Benchmark for bcc V

Melting point
- calculated, DFT (PBEsol): 2214 K
- experiment: 1920 °C, or 2193 K (bcc)
- experiment: 1900 °C, or 2173 K (bcc, approximate)
- experiment: 2163 K (uncertain)

Longitudinal speed of sound
- calculated, WC: 6.092 km/s
- calculated, MEAM (force field): 6.039 km/s
- calculated, DFT (PBEsol): 6.123 km/s
- calculated, PBE+D3: 6.17 km/s
- calculated, MACE-MPA-0 (machine-learned potential): 5.758 km/s
- calculated, r2SCAN+rVV10: 6.1 km/s
- calculated, DFT-LDA: 6.014 km/s
- calculated, BLYP: 5.56 km/s
- calculated, OFR2: 6.09 km/s
- calculated, RPBE: 6.01 km/s
- calculated, vdW-DF3-opt2: 5.96 km/s
- calculated, r2SCAN+D4: 6.07 km/s
- calculated, DFT (PBE): 6.06 km/s
- calculated, r2SCAN meta-GGA: 6.05 km/s
- experiment: 6023 m/s, or 6.023 km/s (293 K)
- experiment: 6015 m/s, or 6.015 km/s (bcc, polycrystal)
- experiment: 5.93 km/s (polycrystal, 295 K, ultrasonic interferometry)

Density
- calculated, r2SCAN+rVV10: 6.43 g/cm³
- calculated, r2SCAN meta-GGA: 6.38 g/cm³
- calculated, derived from the RPA on the volume (on r2SCAN's orbitals): 6.14 g/cm³
- calculated, DFT (PBE): 6.281 g/cm³
- calculated, DFT (PBEsol): 6.529 g/cm³
- experiment: 6100 kg/m³, or 6.1 g/cm³ (at STP)
- experiment: 6110 kg/m³, or 6.11 g/cm³ (bcc, 292 K)
- experiment: 5.96 g/cm³ (cubic)